Formula  Space group  Case  Method  Remark  Result  measured
NaTl-type LiGa  -  -  PBEsol+SOC  doubtful  density of states within about 0.2 eV of the Fermi level 0.139 states/eV per atom  -
tantalum mononitride  P6₃/mmc  keeping the MoN lattice  PBEsol  -  density of states within about 0.2 eV of the Fermi level 0.202 states/eV per atom  -
Ge7Si  R3  -  r2SCAN  -  density of states within about 0.2 eV of the Fermi level 0.112 states/eV per atom  -
TaVS₅  I4mm  external pressure of 1.5 GPa  r2SCAN  -  density of states within about 0.2 eV of the Fermi level 0.539 states/eV per atom  -
Co3TeO6  R3  -  PBEsol  not the ground state; doubtful  density of states within about 0.2 eV of the Fermi level 0.919 states/eV per atom; spin polarisation near the Fermi level -89.57 %  -
CsCl-type rhodium aluminide  -  -  PBE  -  density of states within about 0.2 eV of the Fermi level 0.291 states/eV per atom; mean Fermi velocity 5.494 10⁵ m/s; shear modulus (Hill average) 93.38 GPa; Young's modulus (Hill average) 241.2 GPa; elastic constant C11 286.6 GPa; elastic constant C44 113.0 GPa  -
CuAl2-type Zr₂Rh  -  -2.25% equibiaxial strain in (001)  LDA  -  density of states within about 0.2 eV of the Fermi level 1.225 states/eV per atom  -
Pt2MnGa  Fm-3m  on the lattice of Co2MnGa  r2SCAN  -  density of states within about 0.2 eV of the Fermi level 0.414 states/eV per atom; mean Fermi velocity 6.646 10⁵ m/s; spin polarisation near the Fermi level -25.49 %; largest spin moment on one atom 3.497 μB  -
TaNbC2  R-3m  +0.75% biaxial strain in the (0001) plane  PBE  -  density of states within about 0.2 eV of the Fermi level 0.330 states/eV per atom; mean Fermi velocity 7.534 10⁵ m/s  -
FePt  Pm-3m  -  revPBE  not the ground state  density of states within about 0.2 eV of the Fermi level 1.294 states/eV per atom; mean Fermi velocity 3.291 10⁵ m/s; spin polarisation near the Fermi level -79.73 %; largest spin moment on one atom 3.030 μB  FePt (P4/mmm): ordered moment = 2.8 μB (for Fe)
MnCoB₂  Pmn2₁  -  revPBE  -  density of states within about 0.2 eV of the Fermi level 0.500 states/eV per atom; spin polarisation near the Fermi level -47.61 %; largest spin moment on one atom 1.642 μB  -
hafnium monocarbide  Fm3̄m  keeping the TiC lattice  LDA  -  density of states within about 0.2 eV of the Fermi level 0.128 states/eV per atom  -